At the GGA-PBEsol level, neodymium oxide bromide (#67) (+1.5% uniaxial deformation along [100]) shows an a-axis length of 5.618 Å, a unit cell dimension b of 5.717 Å, a unit-cell parameter c of 7.334 Å, a ρ of 6.772 g cm⁻³, a nearest-neighbor distance averaged over all atoms of 2.603 Å and a shortest O–neighbor distance in the first coordination shell of 2.318 Å.

According to MACE-MPA-0 (machine-learned potential), tellurium (#221) (P = 3 GPa) has a volume of 30.6 Å3/atom. Experimentally, Te (P3121) at ambient pressure has a volume of 33.94 Å³/atom (diffraction).

At the MACE-MPA-0 (machine-learned potential) level, Ge3C (#156) shows a ΔE_f of 0.46 eV per atom.

According to LDA, scandium monotelluride (#194) has a volume of 23.5 Å3/atom. In the lab, it shows a volume of 24.71 Å³/atom (293 K, diffraction).

According to PBE+D3(BJ), HfPtS2Se2 (P2/m) has a hole conductivity effective mass (directional harmonic mean) of 0.496 m₀.

At the GGA-PBEsol level, β-disilver telluride (#14) (-0.75% biaxial strain parallel to (001)) shows a calculated band gap of 0.00 eV. In the lab, unstrained Ag2Te (P21/c) shows a band gap of 0.06 eV (bulk).

At the HSE06@PBE level, an isolated sheet of sodium hexachloroniobate(V) (biaxially strained in plane by +1.5%) shows an ionisation energy of 8.67 eV.

At the GGA-PBEsol level, nickel monoaluminide (#221) (at the lattice parameters of PdAl) shows an electronic density of states near the Fermi level (within about 0.2 eV) of 0.503 states/eV per atom, a Fermi-surface average of v_F of 6.592 10⁵ m/s and a maximum atom-resolved spin moment of 0.000 Bohr magnetons.

According to GGA-PBEsol, rock-salt ZnO (Fm-3m) (-1% uniaxial strain along [110]) has a lowest zone-center optical phonon frequency (negative if imaginary) of 216.8 cm⁻¹.

At the GGA-PBEsol level, CaNa2OF2 (#123) (+1% biaxial strain parallel to (001)) (remark: without LO-TO splitting) shows a highest optical phonon frequency at Γ of 405 cm⁻¹.

At the r²SCAN level, Ba5P4 (#62) (remark: doubtful) shows a conduction-band effective mass of 1.77 m₀.

According to PET-OMat-S+D3(BJ) (machine-learned potential), B1 magnesium monoxide (+1.5% biaxial strain parallel to (111)) has a volume of 9.6 Å3/atom. In the lab, unstrained MgO (Fm-3m) shows a volume of 9.34 Å³/atom (diffraction).

At the SevenNet-0 (machine-learned potential) level, rhombohedral lithium metaniobate (#161) (+1.6% uniaxial deformation along [11-20]) (remark: without LO-TO splitting) shows a highest optical phonon frequency at Γ of 837 cm⁻¹. As measured, unstrained LiNbO3 (R-3) has a highest zone-centre phonon of 738 cm⁻¹ (powder, Raman scattering).

According to rev-vdW-DF2, ZnPb2F6 (#71) has a calculated band gap of 3.88 eV.

According to TPSS, LuSbAs (#5) (+3% uniaxial deformation along [010]) has a calculated band gap of 0.00 eV.

According to PBE+U, Li2Co3NbO8 (P63mc) has an a-axis length of 5.759 Å and a unit-cell parameter c of 9.411 Å.

At the revPBE level, a sheet of InSbSeTe2 (remark: doubtful) shows a CBM depth below vacuum of 4.91 eV.

According to SevenNet-l3i5 (machine-learned potential), ordered Mg0.5Cd0.5Te (#115) has a ΔE_f of -0.68 eV per atom.

At the LDA level, Pd3Al7 (Im-3m) shows a calculated band gap of 0.00 eV.

At the GGA-PBE level, In2LaN3 (#164) shows a calculated E_g^dir of 0.778 eV.

According to MACE-MPA-0 (machine-learned potential), CdHgSTe (#156) has a Hill shear modulus of 12.90 GPa, a Hill-averaged Young's modulus of 34.79 GPa, a single-crystal elastic constant C11 of 56.99 GPa, a single-crystal elastic constant C12 of 32.29 GPa, a single-crystal elastic constant C13 of 25.42 GPa and a single-crystal elastic constant C33 of 63.86 GPa.

At the PET-OMat-S (machine-learned potential) level, Sc4Te3 (#166) shows a K_0 of 58 GPa.

According to r²SCAN, ordered Sn0.5Ge0.5 (#186) (-1.6% uniaxial deformation along [11-20]) has a lowest zone-center optical phonon frequency (negative if imaginary) of 40.54 cm⁻¹.

According to AM05, a sheet of CuC2N2Se2 has a work function φ of 5.44 eV.

At the GGA-PBE level, TiWTaN3 (#8) (remark: doubtful) shows an electronic density of states near the Fermi level (within about 0.2 eV) of 0.093 states/eV per atom.

According to GFN1-xTB (tight binding), MoWS3Se (#156) (+1% biaxial strain parallel to (0001)) has a conduction-band effective mass of 0.94 m₀.

At the GGA-PBEsol level, In7NP3As3 (#44) shows a volume of 24.8 Å3/atom.

According to LAK, CaH12O6Br2 (#150) has a conduction-band effective mass of 0.41 m₀.

At the LDA level, ZnPtY (#107) (shear strain of +0.75% between the [001] and [100] directions) shows an electronic density of states near the Fermi level (within about 0.2 eV) of 0.454 states/eV per atom and a Fermi-surface average of v_F of 5.236 10⁵ m/s.

At the r²SCAN level, NbTaO5 (#10) shows a ΔE_f of -2.98 eV per atom.

According to GGA-PBE, Al4CuAg (#123) has an electronic density of states near the Fermi level (within about 0.2 eV) of 0.312 states/eV per atom.

At the GGA-PBE level, Nb2CSi (#59) shows an electronic density of states near the Fermi level (within about 0.2 eV) of 0.588 states/eV per atom.